DFT results

Q: What does PBE+D3 give for the (010) surface of KNa2Cl3 in Immm (14.8 Å film)?
A: The computed bandgap is 5.0 eV.

Task: estimate the B3LYP result for BaAu2O4 in I41/a.
Answer: computed bandgap 3.3 eV

Task: estimate the HSE06 result for orthorhombic Mg2 O3 Zn1(001) surface in #71 (slab thickness = 9.1 Å).
Answer: computed bandgap 2.8 eV

Task: estimate the HSE06 result for monoclinic ordered Sn0.5Ge0.5Te(010) surface in #8 (slab thickness = 6.4 Å).
Answer: computed bandgap 0.6 eV

Q: What does PBEsol give for a (010) slab of monoclinic niobium diarsenide (NbAs2) in #12 (slab thickness = 3.4 Å)?
A: The computed bandgap is 0.0 eV.
As measured, bulk NbAs2 (C2/m) has a band gap of 0 eV (a metal, no gap).

Task: estimate the PBE result for monoclinic C1 Hf3 N2(100) surface in #12 (slab thickness = 4.9 Å).
Answer: computed bandgap 0.0 eV

Q: What does HSE06 give for ilmenite-type magnesium metastannate(11-20) surface in #148 (slab thickness = 5.3 Å)?
A: The computed bandgap is 3.5 eV.
In the lab, MgSnO3 (phase not stated) shows an optical gap of 3.38 eV (film, direct allowed, spray-deposited from 1:1 Mg:Sn solution, annealed at 500 C, Tauc plot).

Task: estimate the HSE06@PBE result for rock salt yttrium mononitride(001) surface in #225 (slab thickness = 4.9 Å).
Answer: computed bandgap 1.8 eV
In the lab, bulk YN (Fm-3m) shows a band gap of 1.5 eV.

Q: What does HSE06@PBE give for monoclinic Ge1 Si2(001) surface in #12 (slab thickness 10.1 Å, H-passivated)?
A: The computed bandgap is 1.9 eV.

Q: What does PBEsol give for Li4Mg3Hg in Im-3m?
A: The computed bandgap is 0.0 eV.

Task: estimate the PBE result for orthorhombic Hf2 Re1 Se8 W1 in #25.
Answer: computed bandgap 0.0 eV

Q: What does r2SCAN give for tetragonal Ag1 Al1 Cu1 Ni1 in #99?
A: The computed bandgap is 0.0 eV.

Q: What does HSE06@PBE give for the (001) surface of rock-salt PbSe in Fm-3m (15.3 Å film)?
A: The computed bandgap is 1.0 eV.
Measurements on bulk PbSe (Fm-3m) find a band gap of 0.28 eV (300 K).

Q: What does r2SCAN give for thortveitite (scandium pyrosilicate)?
A: The computed bandgap is 5.0 eV.

Q: What does HSEsol give for trigonal Cu1 S2 Sc1(11-20) surface in #156 (slab thickness = 7.4 Å)?
A: The computed bandgap is 2.5 eV.
When bulk Cu1 S2 Sc1 (P3m1) is measured, the band gap is 2.05 eV (powder, diffuse reflection spectroscopy).

Task: estimate the HSE06@PBE result for rhombohedral ordered AlTe0.5Se0.5 in #160.
Answer: computed bandgap 1.4 eV